W2ZnSi3 (P4mm) was studied in PET-OMat-S (machine-learned potential), where its elastic constant C44 equals 135.2 GPa and its Poisson's ratio (Hill average) equals 0.273.

Be₂Hg₂STe₃ (No. 25) (-2% biaxial strain in the (001) plane) was studied in HSE06, where its lattice constant a equals 4.020 Å, its lattice constant b equals 4.084 Å, its lattice constant c equals 12.41 Å, its density equals 6.796 g/cm³, its mean distance to the nearest neighbour equals 2.494 Å and its shortest distance from Hg to its first shell of neighbours equals 2.574 Å.

Within r²SCAN+D3(BJ), Se₂V₃ (No. 139) (on the lattice of V3Te2) (remark: without LO-TO splitting) is found to have a highest zone-center phonon frequency of 369 cm⁻¹.

Within PET-OMat-S (machine-learned potential), half-Heusler MgPtSb (F-43m) (+1% biaxial strain in the (110) plane) is found to have a volume of 21.6 Å³ per atom.

AuPSr (No. 187) was studied in HSE06, where its volume equals 23.1 Å³ per atom.

Br₃Cs₂CuFr₂ (No. 65) was studied in vdW-DF2, where its mean electron effective mass equals 0.54 electron masses.

Within r2SCAN, GePdTa (No. 189) is found to have a formation energy of -0.33 eV per atom.

LiO8 (P-1) was studied in rVV10, where its calculated band gap equals 0.00 eV.

Within r²SCAN+D3(BJ), Na2TeI6 (P-31m) is found to have a volume of 39.4 Å³ per atom.

NiAs-type niobium monosulfide (No. 194) was studied in LDA, where its density of states within about 0.4 eV of the Fermi level equals 0.585 states/eV per atom.

Within HISS, Ge₂Ni₂PdV (No. 99) (at 5 GPa) is found to have a density of states within about 0.2 eV of the Fermi level of 0.407 states/eV per atom.

MgPdPtZr (No. 216) was studied in LDA, where its volume equals 16.5 Å³ per atom.

Within PET-OMat-S+D3(BJ) (machine-learned potential), HgMg₂Te₈Zn₅ (No. 156) is found to have a bulk modulus of 43 GPa.

Within PBEsol, Rb₂S₄ScY (No. 164) is found to have a bulk modulus of 49 GPa.

Ge₂Ru₂Y (No. 139) was studied in r2SCAN, where its density of states within about 0.2 eV of the Fermi level equals 0.476 states/eV per atom, its Drude plasma energy (mean over directions) equals 4.329 eV, its Drude plasma energy (in the basal plane) equals 3.774 eV, its Drude plasma energy (along c) equals 5.266 eV, its resistivity times mean free path, ρλ (mean over directions) equals 15.31 10⁻¹⁶ Ω m² and its resistivity times mean free path, ρλ (in the basal plane) equals 19.34 10⁻¹⁶ Ω m².

Within PBEsol, N₂OZr₂ (No. 139) (+1.6% biaxial strain in the (001) plane, other dimensions held) is found to have a calculated band gap of 1.45 eV.

Within LDA, MoPt (No. 38) is found to have a density of states within about 0.2 eV of the Fermi level of 0.719 states/eV per atom.

Within HISS, Ag₂Ti (No. 191) is found to have a density of states within about 0.4 eV of the Fermi level of 0.609 states/eV per atom and a highest zone-centre vibration of the computed cell of 215.1 cm⁻¹.

GaO₆ScZn₃ (No. 160) was studied in r2SCAN (remark: without LO-TO splitting), where its highest zone-center phonon frequency equals 655 cm⁻¹.

CuPt₃ (No. 123) (on the lattice of Au3Cu) was studied in r2SCAN, where its resistivity times mean free path, ρλ (in the basal plane) equals 5.661 10⁻¹⁶ Ω m² and its resistivity times mean free path, ρλ (along c) equals 7.141 10⁻¹⁶ Ω m².

Within HSE06, LaYAgCu (P4mm) (remark: doubtful: it includes the strain energy of another functional's geometry) is found to have a formation energy of -0.25 eV per atom.

Within r2SCAN, Sr2NiAl2Ga (P-6m2) (on the lattice of Sr2PdAl2Ga) is found to have a mean distance to the nearest neighbour of 2.807 Å and a mean distance from the Ni site to its 3 nearest neighbours of 2.502 Å.

Experimentally, unstrained CuNbO3 (C2/m) has a volume of 13.54 Å³/atom (diffraction). CuNbO3 (C2/m) (-2% biaxial strain in the (001) plane) was studied in PBEsol, where its volume equals 13.3 Å³ per atom.

Measurements on unstrained ZnS (F-43m) find an electronic permittivity of 5.13 and a refractive index of 2.364 (at 600 nm, minimum deviation in a prism). Measurements on unstrained ZnS (wurtzite, P63mc) find a size of the birefringence of 0.004 (single crystal, at 1400 nm). 10H-ZnS (P63mc) (-2.4% biaxial strain in the (0001) plane) was studied in PBEsol, where its lowest optical phonon at the zone centre (negative if imaginary) equals 26.74 cm⁻¹, its mean electronic relative permittivity equals 6.105, its long-wavelength refractive index (mean over directions) equals 2.471 and its birefringence (extraordinary less ordinary index) equals 0.052.

CsHPd₂ (No. 227) was studied in mBEEF, where its volume equals 19.2 Å³ per atom.

Ba₂O₇Ta₂ (No. 12) was studied in HSE03+SOC, where its calculated band gap equals 5.59 eV.

MnNi (No. 123) (on the lattice of MnCu) was studied in HSE06 (remark: doubtful: the cells may be in different spin or electronic states, so their differences needn't come from the stated change), where its density of states within about 0.4 eV of the Fermi level equals 0.384 states/eV per atom, its spin polarisation near the Fermi level equals -20.20 %, its highest zone-centre vibration of the computed cell equals 228.4 cm⁻¹ and its largest spin moment on one atom equals 4.478 μB.

CMn₃Zn (No. 221) was studied in mBEEF, where its volume equals 12.6 Å³ per atom.

Pb₂S₃SeZn₂ (No. 6) was studied in SevenNet-0 (machine-learned potential) (remark: without LO-TO splitting), where its highest zone-center phonon frequency equals 279 cm⁻¹.

When unstrained CaAuSb (P63/mmc) is measured, the volume is 23.85 Å³/atom (diffraction). Within GAM, CaAuSb (P63mc) (+1.2% uniaxial strain along [1-100]) (remark: doubtful: this method may have relaxed the cell to another structure than the given one) is found to have a volume of 27.4 Å³ per atom.

ZrS3 (P21/m) (+2% uniaxial strain along [100], other dimensions held) was studied in LDA, where its lowest optical phonon at the zone centre (negative if imaginary) equals 78.06 cm⁻¹.

B₂Ga₃P₅ (No. 44) was studied in r2SCAN (remark: without LO-TO splitting), where its highest zone-center phonon frequency equals 692 cm⁻¹.